Computed values

crystal & space group & case & method & remark & result & lab value \\
\hline
α-aluminum fluoride & - & Al-site Cd, 1 in every 8 substituted & r²SCAN & - & lattice constant a 4.886 Å; unit-cell parameter c 12.82 Å; ⟨d⟩ from the doped site to its 6 NNs 2.096 Å; ΔV/V (per-atom volumes) 3.303 % & - \\
La2SO6 & C2/c & - & PBEsol & - & lattice constant a 14.30 Å; lattice parameter b 4.253 Å; unit-cell parameter c 8.314 Å; ρ 5.575 g/cm^3; mean nearest-neighbour distance 1.876 Å; β angle of the conventional unit cell 107.0 degrees & a = 14.349, b = 4.285, c = 8.386 Å (powder, neutron and X-ray diffraction, on the paper's own axes), density 5.56 g/cm³ (directly measured density, not X-ray) \\
manganese & Fm-3m & substitutional Co atom, 1 in every 27 substituted & PBEsol & doubtful & lattice constant a 3.457 Å; ⟨d⟩ from the doped site to its 12 NNs 2.439 Å; ΔV/V (per-atom volumes) -0.236 % & - \\
ScTlS2 & P63/mmc & - & PBE & - & lattice constant a 3.804 Å; unit-cell parameter c 15.00 Å; ρ 5.539 g/cm^3; mean nearest-neighbour distance 2.760 Å; shortest interatomic distance 2.611 Å & a = 3.761, c = 14.942 Å (powder) \\
Th3In5 & Cmcm & In-site Cd (site 2 of 3), 1 in every 20 substituted & r²SCAN & - & lattice constant a 10.32 Å; lattice parameter b 8.279 Å; unit-cell parameter c 10.39 Å; ⟨d⟩ from the doped site to its 10 NNs 3.264 Å; ΔV/V (per-atom volumes) -0.131 % & - \\
TiVSiGe & Pmm2 & - & r²SCAN & - & lattice constant a 2.914 Å; lattice parameter b 8.136 Å; unit-cell parameter c 4.895 Å & - \\
NaLiNb2O6 & R3 & - & LDA & - & lattice constant a 5.264 Å; unit-cell parameter c 13.68 Å; ρ 4.731 g/cm^3; mean nearest-neighbour distance 1.945 Å; average bond length from Nb to its 6 closest atoms 1.982 Å & - \\
CaPbS2 & R-3m & - & PBEsol & - & lattice constant a 4.073 Å; unit-cell parameter c 20.24 Å & - \\
cadmium germanium arsenide & Amm2 & - & PBE & - & lattice constant a 8.482 Å; lattice parameter b 8.387 Å; unit-cell parameter c 12.08 Å & - \\
InGaAsSb & P3m1 & Sn substituting for Sb, under +0.5% of biaxial strain in the (0001) plane (on the ordered crystal's own axes), 11.1% Sn & PBE & - & lattice constant a 4.393 Å; unit-cell parameter c 7.277 Å; ⟨d⟩ from the doped site to its 4 NNs 2.745 Å; ΔV/V (per-atom volumes) 0.408 % & - \\
NiIn2 & I4/mcm & Ni-site Co, 1 in every 8 substituted & PBEsol & - & lattice constant a 6.343 Å; unit-cell parameter c 5.384 Å; ⟨d⟩ from the doped site to its 10 NNs 2.691 Å; ΔV/V (per-atom volumes) -0.112 % & - \\
dihafnium sulfide & P63/mmc & S-site Cl, 1 in every 8 substituted & PBE & - & lattice constant a 3.374 Å; unit-cell parameter c 11.92 Å; ⟨d⟩ from the doped site to its 6 NNs 2.699 Å; ΔV/V (per-atom volumes) 0.061 % & - \\
SnSi2Ge3 & I-4m2 & - & PBEsol & - & lattice constant a 4.053 Å; unit-cell parameter c 17.22 Å; ρ 4.611 g/cm^3; mean nearest-neighbour distance 2.456 Å; shortest distance between non-H atoms 2.427 Å & - \\
BaPtSb & P-6m2 & Sb-site P, 1 in every 8 substituted & r²SCAN & - & lattice constant a 4.513 Å; unit-cell parameter c 4.963 Å; ⟨d⟩ from the doped site to its 3 NNs 2.343 Å; ΔV/V (per-atom volumes) -2.192 % & - \\
Tl3AsS3 & R3m & As-site Si, 1 in every 4 substituted & PBEsol & - & lattice constant a 9.513 Å; unit-cell parameter c 6.838 Å; ⟨d⟩ from the doped site to its 3 NNs 2.053 Å; ΔV/V (per-atom volumes) -0.185 % & - \\
In3GaSe3S & P3m1 & Se-site I (site 2 of 3), 1 in every 12 substituted & PBE+D3(BJ) & - & lattice constant a 3.950 Å; unit-cell parameter c 16.45 Å; ⟨d⟩ from the doped site to its 3 NNs 2.987 Å; ΔV/V (per-atom volumes) 1.706 % & - \\
GaAl4P5 & Imm2 & - & r²SCAN & - & lattice constant a 3.872 Å; lattice parameter b 19.35 Å; unit-cell parameter c 5.472 Å; ρ 2.693 g/cm^3; mean nearest-neighbour distance 2.369 Å; shortest interatomic distance 2.368 Å & - \\
Ge5Si7 & P1 & Ge-site Al (site 5 of 5), 1 in every 10 substituted & PBE & - & lattice constant a 3.952 Å; lattice parameter b 6.840 Å; unit-cell parameter c 10.52 Å; ⟨d⟩ from the doped site to its 4 NNs 2.446 Å; ΔV/V (per-atom volumes) 0.591 % & - \\
TiNbSi4 & Amm2 & Si-site Ge (site 4 of 4), x_Ge = 5% & PBEsol & - & lattice constant a 3.580 Å; lattice parameter b 3.532 Å; unit-cell parameter c 13.63 Å; ⟨d⟩ from the doped site to its 8 NNs 2.616 Å; ΔV/V (per-atom volumes) 0.655 % & - \\
Sc3Al2N5 & I4/mmm & - & r²SCAN & - & lattice constant a 3.093 Å; unit-cell parameter c 21.65 Å; ρ 4.152 g/cm^3; mean nearest-neighbour distance 2.109 Å; average bond length from Al to its 6 closest atoms 2.160 Å & - \\
willemite-II Si3N4 & I-43d & - & PBEsol & - & lattice constant a 6.457 Å & - \\
VSeO4 & P21/c & - & r²SCAN & - & lattice constant a 3.972 Å; lattice parameter b 9.804 Å; unit-cell parameter c 8.050 Å & a = 4.017, b = 9.788, c = 8.001 Å (on the paper's own axes) \\
Li6CdZn & R-3m & Li-site Mn (next to 1 Cd, 10 Li and 3 Zn), 1 in every 24 substituted & PBEsol & - & lattice constant a 4.533 Å; unit-cell parameter c 22.28 Å; ⟨d⟩ from the doped site to its 14 NNs 2.904 Å; ΔV/V (per-atom volumes) -1.518 % & - \\
Hf2ZrS3Se3 & P3m1 & - & rev-vdW-DF2 & - & lattice constant a 3.684 Å; unit-cell parameter c 17.99 Å & - \\
Pb2SSe & Pmm2 & - & PBEsol & - & lattice constant a 4.249 Å; lattice parameter b 6.004 Å; unit-cell parameter c 4.249 Å & - \\
Ta3NbO10 & Pmm2 & - & PBE & - & lattice constant a 3.858 Å; lattice parameter b 7.421 Å; unit-cell parameter c 6.234 Å & - \\
A15 Nb3Ga & Pm-3n & Zn substituting for Ga, 1 in 8 & PBEsol & - & lattice constant a 5.114 Å; ⟨d⟩ from the doped site to its 12 NNs 2.864 Å; ΔV/V (per-atom volumes) -0.091 % & - \\
wurtzite aluminum arsenide & P63mc & As-site Ge, 1 in every 24 substituted & PBEsol & - & lattice constant a 4.005 Å; unit-cell parameter c 6.588 Å; ⟨d⟩ from the doped site to its 4 NNs 2.437 Å; ΔV/V (per-atom volumes) 0.215 % & - \\
GeSi3C3Sn & P3m1 & - & PBEsol & - & lattice constant a 3.356 Å; unit-cell parameter c 11.43 Å & - \\
Al8P4Sb3As & R3m & - & PBEsol & - & lattice constant a 8.131 Å; unit-cell parameter c 20.00 Å & - \\
ferric oxide & R-3c & Fe-site Pb, 1 in every 16 substituted & PBEsol & - & lattice constant a 4.850 Å; unit-cell parameter c 13.30 Å; ⟨d⟩ from the doped site to its 6 NNs 2.191 Å; ΔV/V (per-atom volumes) 7.483 % & - \\
Pt7Au & Fm-3m & Pt-site Pb (next to 12 Pt), 1 in every 28 substituted & PBEsol & - & lattice constant a 7.911 Å; ⟨d⟩ from the doped site to its 12 NNs 2.836 Å; ΔV/V (per-atom volumes) 1.459 % & - \\